Computed values

DFT (r2SCAN) predicts that K6OSeI2 in Fm-3m has a V/N of 37.1 Å³/atom. DFT (r2SCAN) gives Mn2PI in P-3m1 an E_f of -0.63 eV/atom. DFT (r2SCAN) predicts that half-Heusler ScNiSb has a decomposition energy for release of solid Sb of 2.03 eV per Sb atom and a first-stage gravimetric antimony release capacity of 54.0 %. DFT (r2SCAN) predicts that LaNiBi2 in P21/m has a V/N of 26.4 Å³/atom. DFT (r2SCAN) predicts that the manganese iridium germanide MnIrGe in P4/nmm has a maximum local magnetic moment of 3.97 μ_B, a volume magnetization μ0M of 0.00 T, an absolute spin polarisation at the Fermi level of 0.0 % and an energy of the lowest non-ferromagnetic order relative to the ferromagnetic state of -47 meV per magnetic atom. DFT (r2SCAN) predicts that the lanthanum iridium silicide La2Ir3Si5 in Ibam has an E_f of -1.02 eV/atom. DFT (PBE) gives the rubidium gold sulfide RbAuS in Cmcm a mass density of 5.34 g/cm^3, a formation energy with respect to competing phases of -25 meV per atom and an energy of cohesion of 3.07 eV/atom. DFT (r2SCAN) gives γ-TeO2 an optical dielectric constant calculated with r2SCAN of 4.30. In the lab, TeO2 (alpha, tetragonal paratellurite, P41212) shows an electronic permittivity of 5.38 (single crystal, along c, 300 K, FT-IR reflectance).